DFT results

rhombohedral Co-Pd compound CoPd (R-3m), ε_[0001] = +2%, uniaxial by GGA-PBEsol => a-axis length 2.626 Å, lattice parameter c 12.94 Å, calculated density 10.66 g/cc, average nearest-neighbor distance 2.626 Å, minimum first-shell distance around Pd 2.626 Å, longest Pd–X distance (X = first-shell neighbor) 2.636 Å
Cr2GaC MAX phase (P63/mmc), +3% uniaxial strain along [1-100] by GGA-PBEsol => a-axis length 2.900 Å, lattice parameter c 12.26 Å, calculated density 7.026 g/cc, average nearest-neighbor distance 2.115 Å, minimum first-shell distance around C 1.947 Å, longest C–X distance (X = first-shell neighbor) 1.974 Å; vs experimental value: unstrained Cr2GaC (MAX phase, P63/mmc): a = 2.88, c = 12.61 Å; unstrained Cr2GaC (P63/mmc): density = 6.81 g/cm³ (theoretical density from lattice parameters)
tetragonal Ag-Cu-In compound AgCuIn2 (P4mm) by rev-vdW-DF2 => a-axis length 3.216 Å, lattice parameter c 7.720 Å, calculated density 8.342 g/cc, average nearest-neighbor distance 2.808 Å
W2C (Pbcn) by r²SCAN => a-axis length 4.718 Å, lattice parameter b 6.092 Å, lattice parameter c 5.216 Å, calculated density 16.82 g/cc, average nearest-neighbor distance 2.108 Å; vs experimental value: a = 4.719, b = 6.017, c = 5.181 Å (single crystal, single-crystal X-ray diffraction, on the paper's own axes); W2C (hexagonal): density = 17.15 g/cm³ (X-ray)
tetragonal W-Mo-Cu-Al compound WMoCuAl5 (P4/mmm), (001) plane strained biaxially by +0.8% by GGA-PBE => a-axis length 3.805 Å, lattice parameter c 8.258 Å, calculated density 6.643 g/cc, average nearest-neighbor distance 2.690 Å, minimum first-shell distance around W 2.690 Å, longest W–X distance (X = first-shell neighbor) 2.739 Å
orthorhombic cadmium zinc tin oxide (CdZnSnO4) (Pmma) by GGA-PBE => a-axis length 6.256 Å, lattice parameter b 3.298 Å, lattice parameter c 9.056 Å, calculated density 6.409 g/cc, average nearest-neighbor distance 2.057 Å
rhombohedral Cr2SbFeO6 (R3) by PBE+U => a-axis length 5.292 Å, lattice parameter c 14.12 Å
Sn4S5Te3 (Cm), +1.5% biaxial strain in the (100) plane by PBE+D3(BJ) => a-axis length 25.03 Å, lattice parameter b 3.865 Å, lattice parameter c 6.716 Å, calculated density 5.357 g/cc, average nearest-neighbor distance 2.698 Å, minimum first-shell distance around S 2.604 Å
monoclinic MgZnSiO4 (C2/m), ε_[010] = -3%, uniaxial by r²SCAN => a-axis length 10.50 Å, lattice parameter b 5.765 Å, lattice parameter c 4.817 Å, calculated density 4.142 g/cc, average nearest-neighbor distance 1.763 Å, minimum first-shell distance around O 1.616 Å
hexagonal Ru-Rh compound Ru9Rh (P-6m2), (0001) plane strained biaxially by -1% by r²SCAN => a-axis length 2.680 Å, lattice parameter c 21.51 Å, calculated density 12.57 g/cc, average nearest-neighbor distance 2.637 Å, minimum first-shell distance around Ru 2.619 Å, longest Ru–X distance (X = first-shell neighbor) 2.686 Å
rhombohedral gallium aluminum nitride (Ga2AlN3) (R3) by r²SCAN => a-axis length 5.472 Å, lattice parameter c 15.39 Å, calculated density 5.205 g/cc, average nearest-neighbor distance 1.913 Å
tetragonal manganese silver zinc nitride (Mn6AgZnN2) (P4/mmm) by LDA => a-axis length 3.722 Å, lattice parameter c 7.552 Å, calculated density 8.425 g/cc, average nearest-neighbor distance 2.015 Å, minimum first-shell distance around Mn 1.865 Å, longest Mn–X distance (X = first-shell neighbor) 1.906 Å
trigonal Ge2Al2Te5 (P-3m1), under 2 GPa pressure by rev-vdW-DF2 => a-axis length 4.055 Å, lattice parameter c 16.41 Å, calculated density 5.952 g/cc, average nearest-neighbor distance 2.833 Å, minimum first-shell distance around Al 2.713 Å, longest Al–X distance (X = first-shell neighbor) 2.960 Å
monoclinic ordered Hf0.5Ti0.5O2 (Cm) by r²SCAN => a-axis length 12.77 Å, lattice parameter b 3.866 Å, lattice parameter c 6.761 Å, calculated density 6.050 g/cc, average nearest-neighbor distance 1.907 Å, angle β between the conventional lattice vectors a and c 107.2 °; vs experimental value: Hf0.5Ti0.5O2 (Pbcn): density = 7.21 g/cm³
rhombohedral indium chromium oxide (InCrO3) (R3c), (11-20) plane strained biaxially by +2% by GGA-PBE => a-axis length 5.365 Å, lattice parameter c 14.15 Å, calculated density 6.184 g/cc, average nearest-neighbor distance 2.029 Å, minimum first-shell distance around Cr 1.990 Å, longest Cr–X distance (X = first-shell neighbor) 2.101 Å
ZrTiO4 (P21212), -1.5% biaxial strain in the (010) plane by GGA-PBE => a-axis length 4.694 Å, lattice parameter b 5.201 Å, lattice parameter c 5.618 Å, calculated density 4.917 g/cc, average nearest-neighbor distance 1.961 Å, minimum first-shell distance around Zr 2.028 Å; vs experimental value: unstrained ZrTiO4 (orthorhombic, Pbcn): density = 5.15 g/cm³ (theoretical density from unit cell)
6H-carborundum by GGA-PBEsol => a-axis length 3.080 Å, lattice parameter c 15.12 Å, calculated density 3.216 g/cc, average nearest-neighbor distance 1.886 Å, d_min(Si–any atom) 1.885 Å; vs experimental value: a = 3.081, c = 15.117 Å (α), density = 3210 kg/m³, or 3.21 g/cm³ (6H, 300 K)
monoclinic platinum palladium nickel silicide (Pt2PdNiSi4) (Pm) by GGA-PBEsol => a-axis length 5.440 Å, lattice parameter b 3.509 Å, lattice parameter c 5.888 Å, calculated density 9.861 g/cc, average nearest-neighbor distance 2.371 Å, angle β between the conventional lattice vectors a and c 90.25 °
Na2TaNbO6 (R-3), -3% uniaxial strain along [0001] by GGA-PBE => a-axis length 5.592 Å, lattice parameter c 13.31 Å, calculated density 5.747 g/cc, average nearest-neighbor distance 2.080 Å, minimum first-shell distance around Ta 1.991 Å, longest Ta–X distance (X = first-shell neighbor) 1.991 Å
rhombohedral bismuth antimonide (Bi3Sb) (R3m), (0001) plane strained biaxially by +1.5% by GGA-PBEsol => a-axis length 4.546 Å, lattice parameter c 22.63 Å, calculated density 9.208 g/cc, average nearest-neighbor distance 3.059 Å, minimum first-shell distance around Sb 3.033 Å, longest Sb–X distance (X = first-shell neighbor) 3.385 Å
monoclinic ordered W0.5Mo0.5O3 (Pm) by rVV10 => a-axis length 3.876 Å, lattice parameter b 3.746 Å, lattice parameter c 7.289 Å, calculated density 6.063 g/cc, average nearest-neighbor distance 1.791 Å, angle β between the conventional lattice vectors a and c 103.4 °
tetragonal La-Ag-Al compound La2AgAl (P4/mmm), under 6 GPa pressure by GGA-PBEsol => a-axis length 3.437 Å, lattice parameter c 8.064 Å, calculated density 7.193 g/cc, average nearest-neighbor distance 3.153 Å, average distance from the Al site to its 8 nearest neighbors 3.149 Å
trigonal lanthanum scandium oxide (P3m1) by GGA-PBE => a-axis length 3.711 Å, lattice parameter c 5.945 Å, calculated density 5.431 g/cc, average nearest-neighbor distance 2.197 Å, d_min(Sc–any atom) 1.998 Å; vs experimental value: LaScO3 (perovskite, Pnma): density = 5.786 g/cm³ (from unit-cell volume)
trigonal ordered ZnS0.875Te0.125 (P3m1), ε_[11-20] = +1.2%, uniaxial by GGA-PBEsol => a-axis length 3.849 Å, lattice parameter c 25.16 Å, calculated density 4.466 g/cc, average nearest-neighbor distance 2.336 Å, minimum first-shell distance around Zn 2.293 Å, longest Zn–X distance (X = first-shell neighbor) 2.613 Å